First-principles data

Task: estimate the DFT (r2SCAN) result for In2TeP (R-3m).
Answer: volume 24.9 Å³ per atom

Q: What does PBE+D3(BJ) give for In3GaSe3S (No. 156) (-0.8% (0001) biaxial strain)?
A: The volume is 26.9 Å³ per atom.

Q: What does PBE+U give for GdMnGe2O7 (No. 67)?
A: The volume is 11.9 Å³ per atom.

Task: estimate the PET-OMat-S (machine-learned potential) result for CdGe4S5 (I4/mmm).
Answer: volume 20.3 Å³ per atom

Task: estimate the DFT (PBEsol) result for Ga3AlN4 (No. 8) (uniaxial strain ∥ [001]: +3%).
Answer: volume 11.3 Å³ per atom

Task: estimate the DFT (PBEsol) result for ZnGeN2 (R3m) (-2% uniaxial strain along [0001]).
Answer: volume 11.4 Å³ per atom
Measurements on unstrained ZnGeN2 (Pna21) find a volume of 11.40 Å³/atom (diffraction).

Task: estimate the PET-OMat-S (machine-learned potential) result for PdIn3 (No. 221).
Answer: volume 22.0 Å³ per atom

Task: estimate the PET-MAD-S 1.6+D3(BJ) (machine-learned potential) result for HgZnS2 (No. 8) (-0.8% (001) biaxial strain).
Answer: volume 22.1 Å³ per atom

Q: What does SevenNet-l3i5 (machine-learned potential) give for TaWAl10 (No. 149) (uniaxial strain ∥ [11-20]: -1.2%)?
A: The volume is 15.7 Å³ per atom.

Q: What does PET-OMAD-S (machine-learned potential) give for CsAlMo2O8 (No. 164) (at p = 1.5 GPa)?
A: The volume is 17.1 Å³ per atom.
Experiment gives CsAlMo2O8 (P-3m1) at ambient pressure a volume of 17.87 Å³/atom (diffraction).

Q: What does MACE-MPA-0 (machine-learned potential) give for CsBiF6 (No. 148)?
A: The volume is 21.3 Å³ per atom.
Experimentally, it has a volume of 18.78 Å³/atom (diffraction).

Task: estimate the DFT (LDA) result for WMoS3Te (No. 156) (+1% (0001) biaxial strain).
Answer: volume 18.8 Å³ per atom

Task: estimate the DFT (r2SCAN) result for HfTiMo2 (P2/m).
Answer: volume 17.0 Å³ per atom

Task: estimate the MACE-MPA-0 (machine-learned potential) result for Cs4BiTaCl12 (P-3m1).
Answer: volume 40.3 Å³ per atom

Task: estimate the DFT (PBE) result for θ-TaN (No. 187).
Answer: volume 10.9 Å³ per atom
Measurements on it find a volume of 10.78 Å³/atom (diffraction).

Task: estimate the r²SCAN+rVV10 result for CaZnO2 (No. 156).
Answer: volume 14.4 Å³ per atom